Computed values

crystal	space group	theory	remark	average volume per atom [Å³ per atom]	measured
Cu	Fm-3m, cubic	r²SCAN	-	11.6	volume = 11.81 Å³/atom (diffraction)
NbZrN2	P-6m2, hexagonal	PBEsol	-	11.0	-
Y6GaC2Pb	P4/mmm, tetragonal	PET-OMAD-S (machine-learned potential)	-	22.6	-
Pb2TeS	P4/mmm, tetragonal	revTPSS	-	30.5	-
MnSnGe	P4/nmm	SevenNet-0 (machine-learned potential)	not the ground state	17.7	-
Ga2TeSe	P-3m1, trigonal	PBEsol+D3	-	26.3	-
Ga2AlP2As	Imm2	PET-OMat-S (machine-learned potential)	-	21.8	-
cubic CdF2	-	PBE	-	13.8	volume = 13.03 Å³/atom (diffraction)
NbWTe4	Pmn2_1, orthorhombic	PBE+D3(BJ)	-	24.7	-
TiAl3-type TaGa3	-	PET-OMat-S (machine-learned potential)	-	16.0	volume = 16.05 Å³/atom (diffraction)
Li2MgBi	P4/mmm, tetragonal	RPBE	-	22.1	-
Ni2Cu3	Immm, orthorhombic	MACE-MPA-0 (machine-learned potential)	-	11.5	-
chalcopyrite MgSiN2	-	MACE-MPA-0 (machine-learned potential)	-	10.8	-
wurtzite CuCl	P63mc	PET-OMAD-S+D3(BJ) (machine-learned potential)	-	17.8	volume = 21.25 Å³/atom (diffraction)
B1 BaO	-	PBE+D3(BJ)	-	21.4	-
Cu3Ti-type Cu3Sn	-	PET-OMAD-S (machine-learned potential)	-	13.8	volume = 14.05 Å³/atom (diffraction)